Simulation summary

Ru (Fm-3m) / DFT-PBE / bulk modulus: 305 GPa [measured: Ru (P63/mmc): bulk modulus 320.8 GPa (300 K)]
Ag2 Cu1 Sn1 (P3m1), at 2 GPa / DFT (LDA) / cell volume per atom: 17 Å³/atom
3R-MoSSe (R3m), -2% biaxial strain in the (0001) plane / GW (G0W0 from PBE) / calculated minimum direct band gap: 2.258 eV
thallium arsenic selenide (R3m), +2% biaxial strain in the (10-10) plane / HSE06@PBE / calculated minimum direct band gap: 1.508 eV [measured: unstrained Tl3AsSe3 (R3m): band gap 1.3 eV]
As1 In2 P1 (P-4m2) / GFN1-xTB (tight binding) / cell volume per atom: 27 Å³/atom
Co7 Cu1 Ta4 (C2/m), -0.5% biaxial strain in the (100) plane / DFT (LDA) / D(E) averaged from about 0.4 eV below to about 0.4 eV above E<sub>F</sub>: 1.347 states/eV per atom
BaPdNiAs2 (I-4m2), -1% biaxial strain in the (110) plane / MACE-MPA-0 (machine-learned potential) / cell volume per atom: 21 Å³/atom
Cr1 Cu2 F4 O1 (Cmcm) / DFT-r2SCAN / largest local spin magnetic moment μ<sub>spin</sub>: 2.960 Bohr magnetons
Sc3InAlN5 (Imm2) / PET-OMat-S (machine-learned potential) / ΔH<sub>f</sub>: -1.3 eV per atom
Co2 Ge1 Pd2 Si1 (P-6m2) / DFT-PBEsol (remark: not the ground state) / cell volume per atom: 13 Å³/atom
Mo4 S1 Se7 (Pm), +2% uniaxial strain along [100], other dimensions held / vdW-DF-cx / calculated minimum direct band gap: 1.207 eV
TaNbVN3 (Pm), +2.4% biaxial strain in the (100) plane / MACE-MPA-0 (machine-learned potential) / cell volume per atom: 11 Å³/atom
zinc indate (Pnma), +2.4% uniaxial strain along [100] / DFT-PBEsol / hole eff. mass (directional harmonic avg.): 1.509 m_e / E<sub>strained</sub> − E<sub>unstrained</sub>: 3.951 meV atom⁻¹ / applied uniaxial stress (σ > 0 for tension): 4.293 GPa
Al2 F9 In1 (P4/mmm) / DFT-PBEsol (remark: doubtful) / cell volume per atom: 14 Å³/atom
S2 Te1 Zn3 (I-4m2) / DFT-PBE / volumetric mass density: 4.657 g/cc / average nearest-neighbor distance: 2.432 angstrom / lattice parameter a: 4.038 angstrom / lattice parameter c: 16.96 angstrom / mean distance d<sub>avg</sub> of the 4 nearest atoms from the Zn site: 2.469 angstrom
ilmenite-type manganese metatitanate, -4.5% biaxial strain in the (0001) plane, other dimensions held / DFT-PBE / magnetization M: 0.0 μB per atom
rock-salt SnSb (Fm-3m), +0.5% uniaxial strain along [001] / DFT (LDA) / cell volume per atom: 28 Å³/atom [measured: unstrained SnSb (Fm-3m): volume 28.79 Å³/atom (diffraction)]
Hg1 Mg1 S2 (P3m1), +1% uniaxial strain along [0001] / DFT-r2SCAN / calculated minimum direct band gap: 1.171 eV
MnP-type NiSi (Pnma), -1.2% uniaxial strain along [001] / DFT-PBEsol / D(E) averaged from about 0.2 eV below to about 0.2 eV above E<sub>F</sub>: 0.268 states/eV per atom
6H-carborundum, started as P63mc / DFT-PBEsol / calculated minimum direct band gap: 3.026 eV [measured: SiC (3C, F-43m): smallest direct gap 5.8 eV (X5v-X1c critical point transition, assigned with band calculation, reflectivity)]
Cd1 Ga1 In1 O4 (R3m), at 7.5 GPa / r2SCAN+rVV10 / calculated minimum direct band gap: 1.336 eV
titanium(IV) oxide (P6<sub>3</sub>/mmc) / DFT-r2SCAN / CBM effective mass: 1.03 m_e [measured: TiO2 (anatase, I41/amd): electron mass 1 m_e (single crystal)]
MgCdZn2S4 (P3m1) / WC / hole eff. mass (directional harmonic avg.): 0.517 m_e
lanthanum titanium trioxide (R-3c), at 2 GPa / DFT (LDA) / D(E) averaged from about 0.2 eV below to about 0.2 eV above E<sub>F</sub>: 0.414 states/eV per atom